{"formula": "ordered PtSe₁.₂Te₀.₈", "sg": "No. 156", "case": "under an applied pressure of 1.5 GPa", "xc": "BEEF-vdW", "volume per atom [Å³/atom]": 22.9}
{"formula": "Ni2 Ta1 Zr3", "sg": "No. 42", "xc": "HSE06", "volume per atom [Å³/atom]": 17.4}
{"formula": "Ca2 La1 S3", "sg": "No. 164", "xc": "HSE06", "volume per atom [Å³/atom]": 23.8}
{"formula": "ordered InAs₀.₂₅Sb₀.₇₅", "sg": "No. 121", "xc": "r2SCAN", "volume per atom [Å³/atom]": 33.4}
{"formula": "Pt1 S6 Se1 Te1", "sg": "No. 8", "xc": "HSE06+D3(BJ)", "theoretical energy band gap [eV]": 0.82}
{"formula": "Cu2 Ti1", "sg": "No. 227", "xc": "SevenNet-l3i5 (machine-learned potential)", "volume per atom [Å³/atom]": 13.5}
{"formula": "Ge1 O2", "sg": "No. 33", "case": "+1% strain applied along the [100] axis", "xc": "HSE06", "theoretical energy band gap [eV]": 5.65, "experimental value": "unstrained Ge1 O2 (rutile, P42/mnm): band gap = 4.68 eV (10 K, optical absorption)"}
{"formula": "Bi1 Cs1 F6 Zn1", "sg": "No. 149", "case": "-1.5% (101̄0) biaxial strain", "xc": "HSE06", "theoretical energy band gap [eV]": 5.89}
{"formula": "Co1 Si2 W1 Zr1", "sg": "No. 119", "xc": "BEEF-vdW", "DOS within ~0.2 eV of E_F [states/eV per atom]": 0.884, "spin polarization ratio near the Fermi energy [%]": -27.46, "Voigt–Reuss–Hill shear modulus [GPa]": 55.67, "aggregate Young's modulus Y (VRH) [GPa]": 151.2, "c11 [GPa]": 213.9, "c12 [GPa]": 159.3}
{"formula": "Li1 O1", "sg": "No. 187", "case": "+3% [0001]/[112̄0] shear strain", "xc": "HSE06", "mean NN distance [angstrom]": 1.768, "smallest first-neighbour distance of lithium [angstrom]": 1.935, "maximum first-shell bond length around lithium [angstrom]": 2.204}
{"formula": "Ag1 Al1 S2", "sg": "No. 15", "xc": "HSE06", "remark": "doubtful: it relaxed to a cell whose proportions differ from the given one's by over 8%", "theoretical E_g (direct) [eV]": 3.425, "experimental value": "Ag1 Al1 S2 (I-42d): band gap = 3.19 eV (the energy of the direct band-edge exciton, at 300 K, by thermoreflectance spectroscopy, on a single crystal)"}
{"formula": "H1 Te2 Y1", "sg": "No. 11", "xc": "PET-OMAD-S+D3(BJ) (machine-learned potential)", "E_f [eV atom⁻¹]": -0.76}
{"formula": "Pb5SnS2Te4", "sg": "Pm", "xc": "PBEsol", "volume per atom [Å³/atom]": 30.3}
{"formula": "PdGeS3", "sg": "C2/m", "xc": "HSE06", "theoretical energy band gap [eV]": 2.22}
{"formula": "Ca2H2O2ClBr", "sg": "P3m1", "xc": "AM05", "volume per atom [Å³/atom]": 16.5}
{"formula": "In2Ga3As4Sb", "sg": "R3m", "xc": "PBEsol", "remark": "without LO-TO splitting", "top zone-centre optical mode [cm⁻¹]": 249}